Simulation summary

formula & space group & case & method & result & lab value \\
\hline
orthorhombic tridymite (silicon dioxide) & C222$_{1}$ & +3% uniaxial deformation along [010] & PBEsol & lattice parameter a 5.003 Å; unit-cell parameter b 9.143 Å; unit cell dimension c 8.245 Å; density ρ 2.116 g/cc; average nearest-neighbor distance 1.615 Å; minimum distance from Si to its nearest neighbors 1.610 Å & SiO2 (C2221): a = 5.034, b = 8.755, c = 8.212 Å (diffraction, on the paper's own axes); unstrained SiO2 (α-tridymite, C2221): density 2.26 g/cm³ (natural mineral) \\
Sn$_{2}$Cu$_{12}$SiGe & Fmm2 & biaxially strained by -1% in the (010) plane & PBE & lattice parameter a 8.420 Å; unit-cell parameter b 11.20 Å; unit cell dimension c 9.200 Å; density ρ 8.428 g/cc; average nearest-neighbor distance 2.583 Å; minimum distance from Ge to its nearest neighbors 2.605 Å & - \\
VInN$_{2}$Cl$_{2}$ & Cm & biaxially strained by -3% in the (100) plane & PBE+D3(BJ) & lattice parameter a 17.41 Å; unit-cell parameter b 3.228 Å; unit cell dimension c 3.850 Å; density ρ 4.064 g/cc; average nearest-neighbor distance 2.053 Å; minimum distance from N to its nearest neighbors 1.642 Å & - \\
zinc-blende InAs & F-43m & - & PBE & lattice parameter a 6.190 Å; density ρ 5.314 g/cc; average nearest-neighbor distance 2.680 Å; minimum distance from As to its nearest neighbors 2.680 Å; longest As bond length in the first coordination shell 2.680 Å & a = 6.058 Å (cubic), density 5.67 g/cm³ (cubic, 298 K) \\